Simulation summary

Ni2PtCo (I4/mmm) | EAM (force field) | atomic volume: 12 Å³ per atom
LiCaSb (Pnma) | r²SCAN | atomic volume: 25 Å³ per atom
SnTe2 (R-3m) | rev-vdW-DF2 | atomic volume: 32 Å³ per atom
Rh3Co2Al5 (P2/m) | PBEsol | atomic volume: 12 Å³ per atom
Pd3Au3Ag (P63/m) | PET-OMat-S (machine-learned potential) | atomic volume: 17 Å³ per atom
Al5PtMoNb (Pmm2) | r²SCAN | atomic volume: 15 Å³ per atom
Li6S2Se (I4/mmm) | PET-OMat-S (machine-learned potential) | atomic volume: 16 Å³ per atom
Ga2Co2RhIrHf2 (P-4m2) | PET-OMat-S (machine-learned potential) | atomic volume: 15 Å³ per atom
La4PSbAs2 (Cmmm) | PBEsol | atomic volume: 29 Å³ per atom
ZnAuTi4C2 (P-6m2) | PBEsol | atomic volume: 13 Å³ per atom
BaSrNi2Pb6 (Amm2) | PET-OMat-S (machine-learned potential) | atomic volume: 29 Å³ per atom
AgHoTe2 (P-421m) | PBEsol | atomic volume: 28 Å³ per atom
InAuNi2Sb (P3m1) | MACE-MPA-0 (machine-learned potential) | atomic volume: 17 Å³ per atom
CuGaInO4 (Cm) | PBEsol | atomic volume: 12 Å³ per atom
Au2Al (Fm-3m) | EAM (force field) | atomic volume: 19 Å³ per atom
GaO (Immm) | SevenNet-l3i5 (machine-learned potential) (remark: doubtful: it relaxed to a cell whose proportions differ from the given one's by over 8%) | atomic volume: 14 Å³ per atom
cubic PdRb2I6 | MACE-MPA-0 (machine-learned potential) | atomic volume: 41 Å³ per atom; vs expt.: volume = 38.87 Å³/atom (diffraction)
TaZrSi (I4/mmm) | r2SCAN+SOC | atomic volume: 18 Å³ per atom
SnNi3 (I4/mmm) | PET-OMat-S (machine-learned potential) | atomic volume: 13 Å³ per atom; vs expt.: SnNi3 (Fm-3m): volume = 13.37 Å³/atom (diffraction)
RuIr2TaSi2 (I4mm) | OFR2 | atomic volume: 14 Å³ per atom
InLu2F7 (Cmmm) | SevenNet-0 (machine-learned potential) | atomic volume: 17 Å³ per atom
Hf2Y4As3P3 (Cm) | PET-OMat-S (machine-learned potential) | atomic volume: 22 Å³ per atom
LiH4AsCO3 (P21/c) | HSE06+D3 | atomic volume: 10 Å³ per atom
RbAgInCl6 (C2) | PBEsol | atomic volume: 31 Å³ per atom